DFT results

formula & symmetry & case & theory & result & experimental value \\
\hline
IrAsTe & Pmn21 & +2% biaxial strain in the (100) plane, other dimensions held & HSE & calculated smallest direct gap 1.941 eV; energy relative to the unstrained cell 17.55 meV/atom; mean in-plane stress, positive in tension 6.571 GPa & - \\
wurtzite AlAs & - & uniaxial [0001] strain of +2.4% & HSE & calculated smallest direct gap 2.568 eV & unstrained AlAs (zinc blende, F-43m): smallest direct gap = 3.03 eV (300 K) \\
trigonal Sn2PtS3Se3 & P3m1 & pressure: 2 GPa & sX-LDA & calculated smallest direct gap 1.445 eV & - \\
trigonal InAl3N4 & P3m1 & +1.6% (0001) biaxial strain & HSEsol & calculated smallest direct gap 2.627 eV & - \\
triclinic Sr2MgWO6 & P-1 & - & PBE0-1/3 & calculated smallest direct gap 6.002 eV & Sr2MgWO6 (I4/m): optical gap = 3.6 eV (at room temperature, from the onset of optical absorption) \\
orthorhombic MgZn3Se3Te & Amm2 & -1.5% (001) biaxial strain & HSE & calculated smallest direct gap 2.134 eV & - \\
monoclinic PbBrI & P21/m & - & optB86b-vdW & calculated smallest direct gap 2.389 eV & - \\
trigonal SrMg2AsSb & P3m1 & at the lattice parameters of CaMg2AsSb & evGW0@r²SCAN & calculated smallest direct gap 2.292 eV & - \\